{"compound": "ZnMg₆O₇", "space_group": "#12", "system": "(100) biaxial strain, ε = +0.5%", "method": "DFT-PBEsol", "conduction-band effective mass [m_0]": 0.33}
{"compound": "MgGeN2", "space_group": "R3m", "method": "BLYP", "single-crystal elastic constant C44 [GPa]": 51.07, "Hill-averaged Poisson ratio": 0.262, "longitudinal wave velocity of the polycrystalline aggregate [km/s]": 6.904, "isotropic aggregate VS [km/s]": 3.922, "Debye temperature from elastic wave velocities [K]": 551.8}
{"compound": "SnZrSr₂O₆", "space_group": "#87", "method": "rigid-ion Morse (force field)", "volume [Å3/atom]": 13.7}
{"compound": "ordered Ga₀.₅Al₀.₅N", "space_group": "#123", "system": "(001) biaxial strain, ε = +1.6%", "method": "DFT-PBEsol", "volume [Å3/atom]": 9.0}
{"compound": "ZnO", "system": "+1% strain applied along the [0001] axis", "lab value": "unstrained ZnO (wurtzite, P63mc): band gap 3.37 eV (bulk)", "method": "GW (G₀W₀@LDA)", "calculated minimum vertical band gap [eV]": 2.158}
{"compound": "SnHf₅N₆", "space_group": "#12", "system": "(010) biaxial strain, ε = +1.2%", "method": "DFT-PBEsol", "near-Fermi-level density of states (DOS, window half-width ≈ 0.4 eV) [states/eV per atom]": 0.283, "strain energy [meV atom⁻¹]": 4.536, "mean biaxial stress (tension positive) [GPa]": 4.997}
{"compound": "ordered Sn₀.₁₂₅Si₀.₃₇₅Ge₀.₅", "space_group": "#215", "method": "DFT-PBEsol", "volume [Å3/atom]": 23.0}
{"compound": "hexagonal InGaO3", "space_group": "P63/mmc", "system": "-1.5% biaxial strain in the (11-20) plane", "lab value": "unstrained InGaO3 (β-Ga2O3 type, C2/m): band gap 3.3 eV (approximate)", "method": "HSE06@PBE", "calculated minimum vertical band gap [eV]": 3.749}
{"compound": "CdPbF₄", "space_group": "#123", "system": "+1.5% strain applied along the [110] axis", "method": "GLLB-SC", "conduction-band effective mass [m_0]": 0.61}
{"compound": "AgCo₂Rh", "space_group": "#156", "method": "DFT-PBEsol", "net magnetization [μ_B/atom]": 0.96}
{"compound": "Si₂GeN₄", "space_group": "#1", "method": "DFT-r2SCAN", "static dielectric constant ε0": 8.1}
{"compound": "antifluorite Li2Te", "space_group": "Fm-3m", "system": "at 6 GPa", "method": "DFT-PBEsol", "calculated band-gap energy [eV]": 2.08}
{"compound": "TiSiC₂", "space_group": "#160", "method": "DFT-PBEsol", "hole effective mass (harmonic mean over directions) [m_0]": 1.373}
{"compound": "vacancy-ordered double perovskite SnCs₂Cl₆", "space_group": "#225", "method": "DFT-PBE", "minimum optical phonon frequency ω_min at the Γ point (imaginary modes negative) [1/cm]": 37.10}
{"compound": "GaAsP2", "system": "sheet, +1.5% uniaxial strain along a shortest lattice vector", "method": "WC", "remark": "doubtful", "E_vac − E_CBM [eV]": 5.36}
{"compound": "Sr₂OI₂", "space_group": "#72", "system": "(100) biaxial strain, ε = +0.5%", "lab value": "Sr2OI2 (Ibam): a = 7.452, b = 12.983, c = 6.492 Å (re-indexing of a published X-ray powder pattern, on the paper's own axes)", "method": "DFT-PBE", "lattice parameter a [Å]": 7.678, "b [Å]": 13.11, "cell length c [Å]": 6.575, "ρ [g/cm^3]": 4.468, "average nearest-neighbor distance [Å]": 2.810, "shortest Sr–X distance (X in the first shell) [Å]": 2.399}